Calculations on YAlSi (space group Cmcm) with PBEsol yield a density of 4.16 g/cm³ and a states at Fermi level of 0.30 per eV per atom.

Calculations on Th2RuN3 (space group Immm) with r²SCAN yield an energy above competing phases of 1 meV/atom and a states at Fermi level of 0.26 per eV per atom.

Calculations on K2HgF2 (space group I4/mmm) with G0W0 with the Bethe-Salpeter equation (from r²SCAN) (remark: estimated for the indirect exciton, with the direct one at 3.78 eV) yield a theoretical optical gap by G0W0 and the Bethe-Salpeter equation of 1.94 eV.

Calculations on AuTe2Cl (space group Cmcm) with r²SCAN+rVV10 yield a density of 7.59 g/cm³, a cohesive energy of 2.88 eV/atom and a states at Fermi level of 0.057 per eV per atom.

Calculations on KAs4O6Br (space group P6/mmm) with HSE06 yield a theoretical band gap of 4.2 eV.

Calculations on hexagonal BaH2 (space group P63/mmc) with a calculation of masses (PBEsol's bands fitted to HSE06's, with spin-orbit coupling) yield a mean hole mass in HSE06 of 0.34 mₑ, a complexity factor of the holes in HSE06 of 1.2, a density-of-states mass of the holes in HSE06 of 0.38 mₑ, a hole mass in HSE06, in the lightest direction of 0.20 mₑ, a hole mass in HSE06, in the heaviest direction of 0.55 mₑ and a least vertical distance from the holes' band to the next, near its edge, in HSE06 of 1.64 eV.

With r²SCAN, we obtain for Mg2ZnF6 (space group P42/mnm) a volume of 11 Å³ per atom.

Calculations on CuCoO2 (space group P63/mmc) (temperature: 300) with Boltzmann equation in PET-MAD, on a structure that the potential relaxed and DFT didn't yield a mean lattice thermal conductivity at 300 K by the Boltzmann equation in a learned potential of 104.03 W/(m K), a lattice thermal conductivity in its best direction at 300 K by the Boltzmann equation in a learned potential of 107.44 W/(m K), a lattice thermal conductivity in its worst direction at 300 K by the Boltzmann equation in a learned potential of 97.19 W/(m K), a ratio of the best direction's lattice thermal conductivity to the worst's at 300 K by the Boltzmann equation in a learned potential of 1.11, a mean lattice thermal conductivity with one isotope of each element at 300 K by the Boltzmann equation in a learned potential of 107.58 W/(m K) and a mean width of the phonons, as a share of their frequency, at 300 K by the Boltzmann equation in a learned potential of 1.2 %.

Calculations on tetragonal WO3 (space group P4/nmm) with HSE06 yield a volume of 14 Å³ per atom. Measurements on WO3 (P4/nmm) find a volume of 13.83 Å³/atom (diffraction).

With r²SCAN+rVV10, we obtain for RhTe2 (space group Pa-3) a net moment of 0.0 μB per atom.

With r²SCAN+rVV10, we obtain for LaZnAsTe (space group R3m) (remark: without LO-TO splitting) a top optical phonon of 218 cm⁻¹.

With r²SCAN+rVV10, we obtain for Cs2KAlP2 (space group Ibam) an energy of formation of -0.7 eV per atom.

Calculations on CsV3O6(SeO3)2 (space group P63) with GW (G₀W₀@r²SCAN) yield a theoretical band gap of 4.4 eV.

Calculations on CsPd2Si2 (space group I4/mmm) with r²SCAN yield an energy of formation of -0.3 eV per atom.

With DD-r²SCANH with spin-orbit coupling, we obtain for Cs2I3(HF2) (space group C2/m) an excess of the least direct gap over the band gap by DD-r2SCANH of 0.03 eV.

With r²SCAN+rVV10, we obtain for RbNaB2Cl8 (space group R-3m) an energy of formation of -1.6 eV per atom.

Calculations on ScAlO3 (space group R-3) (temperature: 300) with Boltzmann equation in PET-MAD (on a structure that the potential relaxed and DFT didn't) yield a free path beyond which half of the heat is carried at 300 K by the Boltzmann equation in a learned potential of 37.4 nm.

With r²SCAN+rVV10, harmonic, we obtain for Tl2SrI4 (space group I4/mmm) a lowest optical phonon at Γ (negative if imaginary) by r2SCAN of 28 cm⁻¹, a highest phonon at Γ without the LO shift by r2SCAN of 94 cm⁻¹, a lowest phonon among the waves that double the cell (negative if imaginary) by r2SCAN of 12 cm⁻¹, a most imaginary phonon (negative, or 0 if there is none) by r2SCAN of 0 cm⁻¹, a top of the phonon spectrum by r2SCAN of 124 cm⁻¹ and a mean phonon frequency by r2SCAN of 58 cm⁻¹.

With an independent-particle absorption spectrum (r²SCAN+rVV10, shifted to HSE06's gap), we obtain for GaAl2AsS3 (space group Cm) a birefringence at 589 nm of 0.064, a refractive index at 589 nm of 2.54 and a theoretical height of the onset of absorption above the band gap of 0.68 eV.

With r²SCAN, we obtain for CaBe2Ge2 (space group P4/nmm) a volume of 16 Å³ per atom. Experimentally, it has a volume of 16.03 Å³/atom (diffraction).

With r²SCAN, static, by perturbation theory, we obtain for LiCaBS3 (space group P-62c) a powder-averaged static d of 6.00 pm/V and a largest static d for like polarisations of 8.70 pm/V.

With DD-r²SCANH with spin-orbit coupling, we obtain for Li2PbO3 (space group C2/c) an excess of the least direct gap over the band gap by DD-r2SCANH of 0.20 eV.

Calculations on RbSO4F (space group P-1) with r²SCAN+rVV10 yield a lowest optical vibration at Γ of 58 cm⁻¹ and a highest vibration at Γ, with the longitudinal shift of 1338 cm⁻¹.

With r²SCAN+rVV10, we obtain for Fr4CdP2 (space group P63/mmc) a theoretical band gap of 0.3 eV.

Calculations on Ba2PtTiO6 (space group Fm-3m) with r²SCAN, of the electrons alone, at long wavelengths yield a refractive index of 2.644 and a birefringence of 0.000.

Calculations on Cs4(N3)(OCN)3 (space group Pm) with HSE06 yield a theoretical band gap of 5.4 eV.

With r²SCAN+rVV10, we obtain for Ca2TaO4 (space group Pbca) a theoretical band gap of 0.0 eV.

With PBEsol, we obtain for Zr3InN (space group Pm-3m) an energy of formation of -1.0 eV per atom.

With time-dependent LDA, we obtain for Ru3B (space group P-6m2) a main peak of electron energy loss by TDDFT of 29.8 eV.

Calculations on CaZn(SeCN)4 (space group P-1) with r²SCAN (remark: without LO-TO splitting) yield a top optical phonon of 2156 cm⁻¹.

Calculations on NaIBr2 (space group R-3m) with r²SCAN+rVV10 with independent particles and HSE06's gap, where absorption reaches 1 per μm (remark: by direct transitions alone, 0.65 eV above the indirect gap) yield a photon energy at which absorption reaches 1 per μm of 2.67 eV.

Calculations on Ca4In5N4 (space group I4/mmm) with r²SCAN+rVV10 yield a net moment of 0.0 μB per atom.